## AuAg (P-6m2), Cd substituting for Au, 5.56% Cd
r2SCAN results
near-Fermi-level density of states (DOS, window half-width ≈ 0.4 eV): 0.290 states/eV per atom

## Y8GeSe3S3 (R-3m), neutral S interstitial, 30-atom cell
WC results
near-Fermi-level density of states (DOS, window half-width ≈ 0.4 eV): 0.397 states/eV per atom

## Fe₆Ga₂B (P31m, No. 157), Sn_Ga defect, 1 in 6
HISS results
near-Fermi-level density of states (DOS, window half-width ≈ 0.4 eV): 0.257 states/eV per atom
electron spin polarization in an energy window around E_F: 0.31 %
cell spin magnetic moment: 49.11 μ_B
largest single-site spin moment (m_max): 3.086 μ_B

## Ti₇Nb₃Ga₃Sb₃ (P6̄2m, No. 189)
LDA results
near-Fermi-level density of states (DOS, window half-width ≈ 0.4 eV): 0.884 states/eV per atom

## MnPdNiGa (I4̄m2, No. 119), Si_Ga defect, 20% Si
HSE06 results
remark: doubtful: it relaxed to a cell whose proportions differ from the given one's by over 8%
near-Fermi-level density of states (DOS, window half-width ≈ 0.4 eV): 0.253 states/eV per atom
electron spin polarization in an energy window around E_F: -0.02 %
cell spin magnetic moment: 25.12 μ_B
largest single-site spin moment (m_max): 4.263 μ_B

## Ag3Sn (Pm-3m), Au substituting for Ag, 1 in 24
PBEsol results
remark: doubtful
near-Fermi-level density of states (DOS, window half-width ≈ 0.4 eV): 0.287 states/eV per atom

## ScFe₄Al₈ (I4/mmm, No. 139)
GAM results
near-Fermi-level density of states (DOS, window half-width ≈ 0.4 eV): 0.565 states/eV per atom
electron spin polarization in an energy window around E_F: -36.08 %
largest single-site spin moment (m_max): 1.910 μ_B
measured: ordered moment 1.23 μB (single crystal, for Fe, 8 K, single-crystal neutron diffraction)

## FeCo2PtN (P4/mmm), neutral H interstitial, 30-atom cell
r2SCAN results
near-Fermi-level density of states (DOS, window half-width ≈ 0.4 eV): 0.550 states/eV per atom
electron spin polarization in an energy window around E_F: -66.49 %
cell spin magnetic moment: 38.78 μ_B
largest single-site spin moment (m_max): 2.910 μ_B

## L12 CrNi3 (Pm-3m), Mo substituting for Cr, 1 in 8
HSE06 results
near-Fermi-level density of states (DOS, window half-width ≈ 0.4 eV): 0.402 states/eV per atom
electron spin polarization in an energy window around E_F: 18.07 %
cell spin magnetic moment: 37.81 μ_B
largest single-site spin moment (m_max): 3.322 μ_B

## LaNi₂In (P6₃/mmc, No. 194), Sr_La defect, 1 in 8
HSE12 results
near-Fermi-level density of states (DOS, window half-width ≈ 0.4 eV): 0.490 states/eV per atom

## ZrTi₂Fe₃ (P4/mmm, No. 123), Cu_Fe defect (next to 6 Fe, 4 Ti and 4 Zr), 1 in 12
PBEsol results
near-Fermi-level density of states (DOS, window half-width ≈ 0.4 eV): 0.613 states/eV per atom

## Co₃Cu₃Te₈ (R3̄m, No. 166), Va_Co⁰ defect, 28-atom cell
HSE06 results
near-Fermi-level density of states (DOS, window half-width ≈ 0.4 eV): 0.360 states/eV per atom

## MgRh2PtB (P4/mmm), P substituting for B, 1 in 8
HSE12s results
near-Fermi-level density of states (DOS, window half-width ≈ 0.4 eV): 0.443 states/eV per atom

## Hf₃Te₂ (I4/mmm, No. 139), Sc_Hf defect (10-fold site), 1 in 15
optB88-vdW results
near-Fermi-level density of states (DOS, window half-width ≈ 0.4 eV): 0.650 states/eV per atom

## Au4Sn2Sb (P21/m)
optB88-vdW results
near-Fermi-level density of states (DOS, window half-width ≈ 0.4 eV): 0.421 states/eV per atom

## Ti8SiC3 (R-3m), Hf substituting for Ti (3-fold site), 1 in 16
MS-B86bl results
near-Fermi-level density of states (DOS, window half-width ≈ 0.4 eV): 0.660 states/eV per atom

## Ti₆NO (P3̄1c, No. 163)
HSE06 results
near-Fermi-level density of states (DOS, window half-width ≈ 0.4 eV): 0.348 states/eV per atom

## SrPdIn (Pnma, No. 62)
HSE06 results
near-Fermi-level density of states (DOS, window half-width ≈ 0.4 eV): 0.398 states/eV per atom

## UPTe (I4/mmm, No. 139), Se_P defect, 1 in 10
BEEF-vdW results
near-Fermi-level density of states (DOS, window half-width ≈ 0.4 eV): 1.704 states/eV per atom
electron spin polarization in an energy window around E_F: 76.12 %
cell spin magnetic moment: 18.73 μ_B
largest single-site spin moment (m_max): 1.955 μ_B

## PdCuZn₂ (P4/mmm, No. 123), Pt_Pd defect, 1 in 8
LDA results
near-Fermi-level density of states (DOS, window half-width ≈ 0.4 eV): 0.324 states/eV per atom

## CuNi2TeO6 (R3), Al substituting for Cu, 1 in 4
SOGGA11 results
near-Fermi-level density of states (DOS, window half-width ≈ 0.4 eV): 0.495 states/eV per atom
electron spin polarization in an energy window around E_F: -5.73 %
cell spin magnetic moment: 0.132 μ_B
largest single-site spin moment (m_max): 1.473 μ_B

## TiRh₇ (Fm3̄m, No. 225)
HSE12 results
near-Fermi-level density of states (DOS, window half-width ≈ 0.4 eV): 0.652 states/eV per atom

## LaFe₃Ge₂ (P6₃/mmc, No. 194)
HSE06 results
near-Fermi-level density of states (DOS, window half-width ≈ 0.4 eV): 0.413 states/eV per atom
electron spin polarization in an energy window around E_F: -20.66 %
largest single-site spin moment (m_max): 3.052 μ_B

## NiAg5Cu6Sn4 (Pm)
LDA results
near-Fermi-level density of states (DOS, window half-width ≈ 0.4 eV): 0.312 states/eV per atom

## Hf₄CuSi (P4/mcc, No. 124)
v2-sregTM results
near-Fermi-level density of states (DOS, window half-width ≈ 0.4 eV): 0.950 states/eV per atom

## CsCl-type CoSi (Pm-3m), Pb substituting for Co, 1 in 16
r2SCAN results
near-Fermi-level density of states (DOS, window half-width ≈ 0.4 eV): 0.367 states/eV per atom
electron spin polarization in an energy window around E_F: -1.25 %
cell spin magnetic moment: 0.747 μ_B
largest single-site spin moment (m_max): 0.844 μ_B

## TaIr (Pmma, No. 51), Cd_Ir defect (site 2 of 2), 1 in 12
r2SCAN results
near-Fermi-level density of states (DOS, window half-width ≈ 0.4 eV): 0.722 states/eV per atom

## La₄PtNi₂Pd (Pmm2, No. 25)
r2SCAN results
near-Fermi-level density of states (DOS, window half-width ≈ 0.4 eV): 0.761 states/eV per atom
Hill shear modulus: 16.32 GPa
polycrystalline Young's modulus (Hill): 45.39 GPa
mixing energy relative to La₄PtPd₃ and La₄PtNi₃ in the Pmm2 structure: 9.842 meV per atom
ν_VRH: 0.391
longitudinal acoustic velocity (polycrystalline average): 3.299 km/s

## Nb6FeSn2 (P31m)
HSE06 results
near-Fermi-level density of states (DOS, window half-width ≈ 0.4 eV): 0.533 states/eV per atom

## Ca2PdAl3 (P63/mmc)
HSE06 results
near-Fermi-level density of states (DOS, window half-width ≈ 0.4 eV): 0.345 states/eV per atom

## Al3N2As (I-4m2), Se substituting for As, under -0.75% of biaxial strain in the (001) plane (on the ordered crystal's own axes), 11.1% Se
PBEsol results
near-Fermi-level density of states (DOS, window half-width ≈ 0.4 eV): 0.137 states/eV per atom

## Fe3Ge (Fm-3m), Ga substituting for Fe (next to 8 Fe), 1 in 24
r2SCAN results
near-Fermi-level density of states (DOS, window half-width ≈ 0.4 eV): 0.734 states/eV per atom
electron spin polarization in an energy window around E_F: -50.22 %
cell spin magnetic moment: 54.97 μ_B
largest single-site spin moment (m_max): 2.778 μ_B